crystal & symmetry & case & method & V/N [Å³/atom] & experiment \\
\hline
Cr$_7$Ge & #200 & - & PBEsol & 11.5 & - \\
C$_4$MoSi$_2$Ti & #156 & at 16 GPa & PBEsol & 10.8 & - \\
Au$_2$BaGeSe$_4$ & #23 & - & PBEsol & 26.9 & - \\
Hg3ZnS3Te & R3m & - & PBEsol & 25.8 & - \\
Ag2TeI4 & I4/m & - & GFN1-xTB (tight binding) & 35.3 & - \\
As$_3$In$_5$P$_2$ & #119 & - & vdW-DF2 & 30.8 & - \\
CoH$_6$Lu & #166 & - & r2SCAN & 7.0 & - \\
FeSi & #221 & +1% biaxial strain in the (110) plane & TM & 10.3 & - \\
Na$_2$O$_4$SiSr & #121 & - & PBEsol & 13.0 & - \\
MgSc2Pd3 & P4/mmm & - & mBEEF & 17.2 & - \\
CuLaYZn & #216 & - & LDA & 21.9 & - \\
In2Hf2O7 & C2/m & - & HSE06 & 15.0 & - \\
Pt$_5$Rh & #10 & - & PET-OMAD-S (machine-learned potential) & 14.7 & - \\
GeP$_4$SiZn$_2$ & #82 & - & LDA & 18.7 & - \\
AlAs$_2$Ga$_5$P$_4$ & #156 & -1% uniaxial strain along [11-20] & PBEsol & 21.1 & - \\
Al$_6$CoLa & #123 & - & PET-OMAD-S (machine-learned potential) & 18.2 & - \\
Br$_6$CaLaNa & #143 & -1.5% biaxial strain in the (11-20) plane & r2SCAN & 27.9 & - \\
GeZr & #225 & - & OFR2 & 20.1 & - \\
Mg$_2$O$_3$Zn & #129 & -1.5% uniaxial strain along [100] & AM05 & 9.5 & - \\
Al4SiC4 & P63mc & +0.75% biaxial strain in the (0001) plane & PET-OMAD-S (machine-learned potential) & 11.4 & unstrained Al4SiC4 (P63mc): volume 11.20 Å³/atom (298 K, diffraction) \\
Ti2NbAl3 & Cmmm & - & r2SCAN & 16.2 & - \\
Ag$_4$Au$_2$NbSe$_8$Ta & #115 & - & PBEsol & 27.9 & - \\
NbRh5 & Cmmm & +2.4% biaxial strain in the (001) plane & PBEsol & 14.4 & - \\
BeCdO$_2$ & #26 & - & SevenNet-l3i5 (machine-learned potential) & 11.0 & - \\